Calculated properties

When HfCoF6 in R-3m, No. 166 is calculated with r²SCAN+U, the calculated bandgap is 4.02 eV.

When Cd2CaF6 in Immm, No. 71 is calculated with HSE06 hybrid DFT, the calculated bandgap is 6.07 eV.

When MoTlCl6 in R-3m, No. 166 is calculated with r²SCAN+U+rVV10, the calculated bandgap is 0.65 eV.

We ran HSE06 hybrid DFT on TiZnCu2S4 in Pmn21, No. 31 and found that its calculated bandgap is 1.89 eV.

We ran r2SCAN meta-GGA on OsAsTe in P21/c, No. 14 and found that its calculated bandgap is 0.50 eV.

We ran r2SCAN meta-GGA on TcWK2O6 in R-3m, No. 166 and found that its calculated bandgap is 0.63 eV.

We ran HSE06 hybrid DFT on AcRbS2 in R-3m, No. 166 and found that its calculated bandgap is 3.78 eV.

As measured, TeO2 (P41212) has a band gap of 3.58 eV (powder, 295 K, diffuse reflectance). We ran r²SCAN+rVV10 on tellurium dioxide (TeO2) in Ama2, No. 40 and found that its calculated bandgap is 3.81 eV.